Task: estimate the DFT (PBEsol) result for Zn4SeTe3 [Pmm2] (remark: doubtful).
Answer: direction-averaged hole mass m_h (harmonic mean) 0.193 m0

Task: estimate the MACE-MPA-0 (machine-learned potential) result for MoMnTa8 [P-1, no. 2] (at 10 GPa) (remark: without LO-TO splitting).
Answer: ω_max(Γ) 248 cm⁻¹

Q: What does r²SCAN+D3(BJ) give for HfSn3SSe7 [P3m1] (-1.2% biaxial strain in the (0001) plane)?
A: The lowest optical-branch frequency at the BZ center (negative for an imaginary mode) is 14.52 cm⁻¹.

Q: What does DFT-LDA give for Co3YB2 [P6/mmm, no. 191]?
A: The atomic volume is 10.3 A^3/atom.
When it is measured, the volume is 11.11 Å³/atom (diffraction).

Q: What does PET-OMat-S (machine-learned potential) give for B7N4P3 [I-4m2, no. 119]?
A: The C44 is 229.0 GPa, the Poisson's ratio (Voigt–Reuss–Hill average) is 0.164, the calculated Vickers hardness (empirical relation) is 31.25 GPa, the aggregate compressional wave velocity V_P is 12.57 km/s, the polycrystalline shear wave velocity is 7.969 km/s and the Θ_D (elastic) is 1295 K.

Q: What does HSE06 hybrid DFT give for Ga4Co3Mn [P4/mmm, no. 123]?
A: The calculated bandgap is 0.00 eV.

Q: What does HISS give for Ni2MgSi2 [I4/mmm, no. 139]?
A: The calculated bandgap is 0.00 eV.

Q: What does r²SCAN+rVV10 give for Fe2PbI6 [C2/m, no. 12] (on the lattice of PbMn2I6)?
A: The mean nearest-neighbour distance is 2.872 Å and the mean distance d_avg of the 6 nearest atoms from the Fe site is 2.869 Å.

Task: estimate the r2SCAN meta-GGA result for CuHg2GaS4 [I-42m] (remark: doubtful: the gap is so narrow that the bands may be inverted).
Answer: electron effective mass m* 0.05 m0

Q: What does r²SCANh give for Cd2HgZnTe4 [R3m]?
A: The calculated bandgap is 1.11 eV.

Q: What does PET-MAD-S 1.6+D3(BJ) (machine-learned potential) give for cyclohexaselenium (Se) (at 2 GPa)?
A: The atomic volume is 24.6 A^3/atom.
When Se (R-3) at ambient pressure is measured, the volume is 27.51 Å³/atom (diffraction).

Task: estimate the r2SCAN meta-GGA result for GaCaSr2N3 [P4/mmm, no. 123].
Answer: calculated bandgap 0.00 eV

Task: estimate the r2SCAN meta-GGA result for Hf2RuAu [Fm-3m].
Answer: lowest optical-branch frequency at the BZ center (negative for an imaginary mode) 62.20 cm⁻¹

Q: What does DFT (PBEsol) give for AgTl4Br3I2 [C2/m, no. 12]?
A: The polycrystalline shear wave velocity is 0.979 km/s and the Θ_D (elastic) is 100.5 K.

Q: What does DFT-LDA give for LaYNiCu [Amm2]?
A: The mean density of states in a window of roughly ±0.2 eV centred on E_F is 0.845 states/eV per atom.

Task: estimate the PET-OMAD-S (machine-learned potential) result for CdHfSc2C [P4/mmm, no. 123].
Answer: C44 71.73 GPa, Poisson's ratio (Voigt–Reuss–Hill average) 0.220, aggregate compressional wave velocity V_P 5.361 km/s, polycrystalline shear wave velocity 3.214 km/s and Θ_D (elastic) 404.2 K

Task: estimate the DFT (PBEsol) result for MnGaSi [I4/mmm] (-2% biaxial strain in the (001) plane) (remark: without LO-TO splitting).
Answer: ω_max(Γ) 475 cm⁻¹

Q: What does r2SCAN meta-GGA give for NiAsSe [Pmn2_1, no. 31]?
A: The lowest optical-branch frequency at the BZ center (negative for an imaginary mode) is 114.3 cm⁻¹.

Q: What does HSE06 hybrid DFT give for Zn5Cu4 [I4/mmm] (remark: without LO-TO splitting)?
A: The ω_max(Γ) is 190 cm⁻¹.

Task: estimate the LAK result for Hg4Mg2Te3Se3 [P1, no. 1].
Answer: direction-averaged hole mass m_h (harmonic mean) 0.170 m0

Q: What does DFT (PBEsol) give for Ba2AsTaO6 [Fm-3m, no. 225]?
A: The heat of formation is -2.57 eV per atom.

Q: What does PET-OMat-S+D3(BJ) (machine-learned potential) give for ordered Mg0.8Zn0.2O [I4/mmm, no. 139] (+1.2% biaxial strain in the (001) plane)?
A: The lattice thermal conductivity (κ_xx + κ_yy + κ_zz)/3 at 300 K is 16.49 W/(m K), the lattice thermal conductivity perpendicular to the c axis at 300 K is 18.34 W/(m K) and the κ_l,avg (300 K, no isotope scattering) is 17.09 W/(m K).

Q: What does PET-OMat-S (machine-learned potential) give for Ru2RhAl3 [P4/mmm]?
A: The lowest optical-branch frequency at the BZ center (negative for an imaginary mode) is 116.4 cm⁻¹.

Q: What does HSEsol give for AuZnIn2 [P63/mmc] (remark: doubtful: it relaxed to a cell whose proportions differ from the given one's by over 8%)?
A: The calculated bandgap is 0.00 eV.

Task: estimate the r2SCAN meta-GGA result for MgZn2WO6 [R3].
Answer: electron effective mass m* 1.45 m0

Q: What does DFT (PBEsol) give for InSc2CdN [P4/mmm, no. 123]?
A: The mean density of states in a window of roughly ±0.2 eV centred on E_F is 0.430 states/eV per atom, the Hill-averaged shear modulus G_H is 61.05 GPa, the Young's modulus E in the Hill approximation is 152.1 GPa, the C11 is 216.0 GPa, the C12 is 63.80 GPa and the C13 is 56.81 GPa.

Task: estimate the DFT (PBEsol) result for NiNbTa [Ima2, no. 46].
Answer: mean density of states in a window of roughly ±0.2 eV centred on E_F 1.095 states/eV per atom, Hill-averaged shear modulus G_H 76.24 GPa, Young's modulus E in the Hill approximation 205.1 GPa, Drude plasma energy ħω_p averaged over directions 3.827 eV, directionally averaged resistivity–mean free path product 9.685 10⁻¹⁶ Ω m² and Poisson's ratio (Voigt–Reuss–Hill average) 0.345

Task: estimate the HISS result for chalcopyrite SnCdAs2 (-1.5% biaxial strain in the (100) plane).
Answer: calculated direct band gap 0.668 eV, strain energy 3.378 meV per atom and average in-plane stress (tensile positive) -1.302 GPa
In experiments on unstrained SnCdAs2 (chalcopyrite, I-42d), the band gap is 0.26 eV (0 K).

Q: What does DFT (PBEsol) give for Mg4PbTe2SSe2 [Cm, no. 8]?
A: The low-frequency dielectric constant is 31.6.

Task: estimate the PBEsol0 result for TaLiO3 [Pm-3m, no. 221].
Answer: calculated direct band gap 5.234 eV
Experiment gives TaLiO3 (R3c) a smallest direct gap of 4.9 eV (298 K).

Task: estimate the r2SCAN meta-GGA result for Mg7BeSe8 [P3m1].
Answer: atomic volume 24.9 A^3/atom

Q: What does DFT (PBEsol) give for BaSi6N8O [Imm2, no. 44] (remark: without LO-TO splitting)?
A: The ω_max(Γ) is 1123 cm⁻¹.